Calculated properties

PBEsol predicts that Ag2HgPbSTe3 (#8) (remark: without LO-TO splitting) has a highest zone-center phonon of 247 cm⁻¹.

PET-OMAD-S+D3(BJ) (machine-learned potential) gives cubic perovskite rubidium magnesium chloride ((110) biaxial strain, ε = +1%) (remark: without LO-TO splitting) a highest zone-center phonon of 306 cm⁻¹.

PBEsol predicts that ordered AlP0.4As0.6 (#119) ((110) biaxial strain, ε = +2%) (remark: without LO-TO splitting) has a highest zone-center phonon of 434 cm⁻¹.

r2SCAN predicts that LiAgPb2I6 (R3) (remark: without LO-TO splitting) has a highest zone-center phonon of 164 cm⁻¹.

In the lab, ZrO2 (tetragonal, P42/nmc) at ambient pressure shows a highest zone-centre phonon of 648 cm⁻¹ (powder, Raman spectroscopy). r2SCAN gives t-zirconium dioxide (under 15 GPa pressure) (remark: without LO-TO splitting) a highest zone-center phonon of 712 cm⁻¹.

PBEsol predicts that orthorhombic cobalt diselenide (remark: without LO-TO splitting) has a highest zone-center phonon of 267 cm⁻¹.

PBEsol gives Ba2CdSe2F2 (P-4m2) (remark: without LO-TO splitting) a highest zone-center phonon of 279 cm⁻¹.

PET-OMAD-S (machine-learned potential) predicts that AlB5N6 (#146) (remark: without LO-TO splitting) has a highest zone-center phonon of 1052 cm⁻¹.